{"formula": "ScPd2Ga7", "sg": "I4/mmm", "xc": "DFT (PBEsol)", "volume per atom [A^3/atom]": 16.9}
{"formula": "orthorhombic LiMoPO", "sg": "Pmma", "xc": "PET-OMat-S (machine-learned potential)", "volume per atom [A^3/atom]": 15.0}
{"formula": "trigonal CaEu2Al6Ge6", "sg": "P-31m", "case": "-4.5% (0001) biaxial strain", "xc": "DFT (PBEsol)", "volume per atom [A^3/atom]": 20.0}
{"formula": "NaScS2", "sg": "P63/mmc", "xc": "DFT (PBEsol)", "volume per atom [A^3/atom]": 19.9}
{"formula": "tetragonal strontium zirconate", "sg": "I4/mcm", "case": "under 3 GPa pressure", "xc": "rigid-ion Morse (force field)", "volume per atom [A^3/atom]": 13.9, "experiment": "SrZrO3 (Pnma) at ambient pressure: volume = 13.79 Å³/atom (diffraction)"}
{"formula": "orthorhombic Ag2InF5", "sg": "Cmcm", "case": "-1% (010) biaxial strain", "xc": "SevenNet-0+D3(BJ) (machine-learned potential)", "volume per atom [A^3/atom]": 17.8}
{"formula": "trigonal PbGe2Se2Te", "sg": "P3m1", "xc": "DFT-LDA", "volume per atom [A^3/atom]": 24.5}
{"formula": "BiTiO3", "sg": "P63/mmc", "xc": "SevenNet-0 (machine-learned potential)", "volume per atom [A^3/atom]": 14.0}